First-principles data

- BiSBr in P63mc: DFT (LDA) average volume per atom 28 Å³ per atom [experiment: BiSBr (Pnma): volume = 26.00 Å³/atom (diffraction)]
- Cu3Al in R-3m, rhombohedral: MACE-MPA-0 (machine-learned potential) average volume per atom 13 Å³ per atom
- InGaAl4P2As4 in Cm, monoclinic: DFT-PBEsol average volume per atom 23 Å³ per atom
- kesterite Ag2ZnSnTe4: PET-OMat-S (machine-learned potential) average volume per atom 33 Å³ per atom
- InAl3P3Sb in R3m: DFT-PBEsol average volume per atom 24 Å³ per atom
- Si4GeC3 in P-43m: HSE03 average volume per atom 13 Å³ per atom
- K2HfWO6 in Fm-3m, cubic: PET-OMAD-S (machine-learned potential) average volume per atom 13 Å³ per atom
- chalcopyrite ZnSnP2 in I-42d, tetragonal, under uniaxial strain of +1.6% in the [001] direction: DFT-PBEsol average volume per atom 22 Å³ per atom
- NbNiSi in P4/nmm: MACE-MPA-0 (machine-learned potential) average volume per atom 14 Å³ per atom
- LuYBi2 in C2/m, monoclinic: HISS average volume per atom 31 Å³ per atom
- Hf5BN4 in I4/m, tetragonal, at a pressure of 1.5 GPa: vdW-DF3-opt1 average volume per atom 12 Å³ per atom
- W3VSi2C6 in P3m1, trigonal, at a pressure of 10 GPa: hybrid DFT (HSE06) average volume per atom 11 Å³ per atom